Task: estimate the r²SCAN result for ScAlN2 in P3m1.
Answer: volume 12.4 Å³ per atom

Task: estimate the SevenNet-l3i5 (machine-learned potential) result for Sc2GaN3 in No. 156.
Answer: volume 13.7 Å³ per atom

Q: What does PBEsol give for CdZn2O3 in No. 156?
A: The volume is 13.2 Å³ per atom.

Task: estimate the PET-OMat-S (machine-learned potential) result for Ta2NbCN2 in No. 44 ((001) biaxial strain, ε = +2%).
Answer: volume 12.1 Å³ per atom

Q: What does PBEsol give for Zr3MoN4 in No. 65?
A: The volume is 11.3 Å³ per atom.

Task: estimate the PET-OMat-S (machine-learned potential) result for PdAg4Cd2In in No. 166 (under 1.5 GPa pressure).
Answer: volume 18.6 Å³ per atom

Q: What does r²SCAN give for rutile (TiO2) ((001) biaxial strain, ε = +2.4%)?
A: The volume is 10.8 Å³ per atom.
Measurements on unstrained TiO2 (P42/mnm) find a volume of 10.41 Å³/atom (diffraction).

Task: estimate the SevenNet-0 (machine-learned potential) result for CdHfO3 in No. 12.
Answer: volume 14.1 Å³ per atom

Task: estimate the PBEsol result for Na3BN2 in No. 14.
Answer: volume 13.7 Å³ per atom
As measured, Na3BN2 (P21/c) has a volume of 13.87 Å³/atom (diffraction).

Task: estimate the PET-MAD-S 1.6 (machine-learned potential) result for ordered Hf0.5Zr0.25Ti0.25O2 in No. 6 (-0.8% [010] uniaxial strain).
Answer: volume 11.2 Å³ per atom

Task: estimate the PET-OMat-S (machine-learned potential) result for KScZr2O6 in No. 123.
Answer: volume 13.8 Å³ per atom

Task: estimate the r²SCAN result for SrGa2 in No. 191.
Answer: volume 25.8 Å³ per atom

Q: What does PET-OMat-S (machine-learned potential) give for MnCoPt3Pd3 in No. 115?
A: The volume is 14.8 Å³ per atom.

Task: estimate the PBEsol result for Ti3Si3C5 in No. 8.
Answer: volume 10.1 Å³ per atom

Q: What does LDA give for wurtzite GaSb in P63mc?
A: The volume is 28.1 Å³ per atom.

Task: estimate the r²SCAN result for cubic CaZrO3 in Pm-3m (at 1.5 GPa).
Answer: volume 13.8 Å³ per atom
Measurements on CaZrO3 (Pm-3m) at ambient pressure find a volume of 12.99 Å³/atom (diffraction).

Task: estimate the PBE result for cubic SrHfO3.
Answer: volume 14.2 Å³ per atom

Task: estimate the LAK result for PbZnS2 in R-3m (at 6 GPa).
Answer: volume 20.4 Å³ per atom

Task: estimate the GFN1-xTB (tight binding) result for AlB7N8 in Pmm2 (remark: doubtful: it relaxed to a cell whose proportions differ from the given one's by over 8%).
Answer: volume 10.7 Å³ per atom

Task: estimate the MACE-MPA-0 (machine-learned potential) result for L12 PdNi3 in No. 221.
Answer: volume 12.1 Å³ per atom

Task: estimate the r²SCAN result for La2CH2 in No. 119 (under 8 GPa pressure).
Answer: volume 21.0 Å³ per atom

Q: What does PET-MAD-S 1.6 (machine-learned potential) give for ZnSnPAs in No. 24 ((001) biaxial strain, ε = -2%)?
A: The volume is 23.5 Å³ per atom.

Q: What does PBEsol give for Ni3Ag3Sn2 in P4mm (at 4 GPa)?
A: The volume is 14.8 Å³ per atom.

Q: What does PBEsol give for SrPb2Si2 in P-3m1?
A: The volume is 27.9 Å³ per atom.